First-principles data

PET-OMat-S (machine-learned potential) run on Ti4Ru5Al (P4/mmm) finished: Hill shear modulus = 104.5 GPa, Young's modulus (Voigt–Reuss–Hill average) = 267.6 GPa, elastic constant C11 = 383.3 GPa, elastic constant C12 = 114.8 GPa, elastic constant C13 = 111.5 GPa, elastic constant C33 = 385.7 GPa
PET-MAD-S 1.6 (machine-learned potential) run on Rb₂CaMgSb₂ (P-4m2, No. 115) finished: average volume per atom = 37.2 A^3/atom
GGA-PBEsol run on Ga2Al2NP3 (Cm), -1% biaxial strain in the (100) plane finished: theoretical lowest direct bandgap = 0.342 eV
r2SCAN+D3(BJ) run on C₁₀H₁₀Br₄ (P2₁/c, No. 14), at 2 gigapascals finished: average volume per atom = 11.2 A^3/atom; vs measured: C10H10Br4 (P21/c) at ambient pressure: volume = 12.87 Å³/atom (298 K, diffraction)
PET-OMAD-S+D3(BJ) (machine-learned potential) run on Mg₃Cd₂S₂Te₃ (Cm, No. 8) finished: lowest ω_opt(Γ) (< 0 if imaginary) = 30.09 cm^-1
r²SCAN run on Sc₂CoNiZn₂ (Pmma, No. 51) finished: a = 5.134 angstrom, unit-cell parameter b = 5.010 angstrom, lattice constant c = 6.883 angstrom, crystallographic density Dx = 6.346 g/cm^3, mean nearest-neighbor separation = 2.599 angstrom
rev-vdW-DF2 run on β-KrF₂, at 2 gigapascals finished: average volume per atom = 18.2 A^3/atom
r²SCAN run on C₂H₆N₄Se₂ (P2₁/c, No. 14), biaxially strained by +1% in the (001) plane finished: mh* (harmonic average over directions) = 1.383 m₀
GGA-PBEsol run on MnAu₆Li (C2/m, No. 12) finished: ΔHf = -0.20 eV/atom
SOGGA run on Hf₅AgIn₄ (P4/mmm, No. 123) finished: ΔHf = -0.21 eV/atom
LDA run on ZnHfF₆ (P-31c, No. 163) (remark: without LO-TO splitting) finished: ω_max(Γ) = 653 cm^-1
HSE run on VGe₂ (P6₂22, No. 180) finished: near-Fermi-level density of states (DOS, window half-width ≈ 0.2 eV) = 0.434 states/eV per atom, energy per atom referenced to the MoSi₂-type structure = -51.52 meV atom⁻¹
MS-B86bl run on Sc₂Au₂Cd₃ (R-3m, No. 166), biaxially strained by -1.2% in the (0001) plane finished: theoretical energy band gap = 0.00 eV
HSE run on ScTiIr₂ (P4/mmm, No. 123) (remark: doubtful: it includes the strain energy of another functional's geometry) finished: ΔHf = -1.15 eV/atom
SCAN run on W₂Mo₂P₅As₃ (Cm, No. 8) finished: near-Fermi-level density of states (DOS, window half-width ≈ 0.4 eV) = 0.190 states/eV per atom
r²SCAN run on BaPdRhGe₂ (F222, No. 22), at 1 gigapascals finished: a = 6.268 angstrom, unit-cell parameter b = 11.79 angstrom, lattice constant c = 17.56 angstrom, crystallographic density Dx = 7.554 g/cm^3, mean nearest-neighbor separation = 2.637 angstrom, minimum first-shell distance around Pd = 2.473 angstrom